compound & space group & system & theory & result & measured \\
\hline
Li8VO6 & R-3 & - & DFT (PBE) & largest local magnetic moment (spin contribution) 0.982 Bohr magnetons & - \\
YAlO3 & R32 & - & SevenNet-l3i5+D3(BJ) (machine-learned potential) & mean atomic volume 11.4 Å³ per atom & YAlO3 (P63/mmc): volume = 12.34 Å³/atom (diffraction) \\
Mo3InSe3 & P63/m & +1.5% uniaxial strain along [11-20] & DFT (PBE) & mean atomic volume 23.2 Å³ per atom & - \\
monoclinic KSrFe4As4 & C2/m & +1% strain applied along the [001] axis & DFT (PBE) & DOS near EF (about ±0.2 eV) 0.872 states/eV per atom & - \\